Computed values

r2SCAN+D4 predicts that tetragonal Li2TiGeO5 (P4/nmm, #129) has a lattice constant a of 6.595 Å and a lattice constant c of 4.403 Å. As measured, Li2TiGeO5 (P4/nmm) has a = 6.611, c = 4.437 Å (X-ray powder diffraction).
optB88-vdW gives tetragonal AgAlTe2 (I-42d, #122) a lattice constant a of 6.405 Å and a lattice constant c of 12.163 Å. Experimentally, it has a = 6.309, c = 11.85 Å (chalcopyrite, 298 K).
optB88-vdW predicts that CsCl-type LaAg (Pm-3m, #221) has a lattice constant a of 3.808 Å. In experiments on it, a = 3.79 Å (CsCl type).
r2SCAN+rVV10 gives tetragonal La5Si3 (I4/mcm, #140) a lattice constant a of 8.011 Å and a lattice constant c of 13.914 Å. Experiment gives La5Si3 (I4/mcm) a = 7.95 Å.
rev-vdW-DF2 gives alpha-As2Te3 (C2/m, #12) a lattice constant a of 14.348 Å, a lattice constant b of 4.073 Å, a lattice constant c of 9.899 Å and a cell angle β of 96.25 degrees. Measurements on it find a = 14.4 Å (300 K, on the paper's own axes).
RPBE predicts that orthorhombic KVO3 (Pbcm, #57) has a lattice constant a of 5.564 Å, a lattice constant b of 11.495 Å and a lattice constant c of 5.824 Å. Experiment gives it a = 5.176, b = 10.794, c = 5.68 Å (diffraction, on the paper's own axes).
BEEF-vdW gives monoclinic BaSnS2 (P21/c, #14) a lattice constant a of 6.228 Å, a lattice constant b of 12.577 Å, a lattice constant c of 6.360 Å and a cell angle β of 94.51 degrees. In the lab, BaSnS2 (P21/c) shows a = 6.092, b = 12.162, c = 6.246 Å (monoclinic, P21/c setting, powder XRD, on the paper's own axes).
r2SCAN predicts that cubic K2Hg(CN)4 (Fd-3m, #227) has a lattice constant a of 12.824 Å. Measurements on it find a = 12.786 Å (cubic).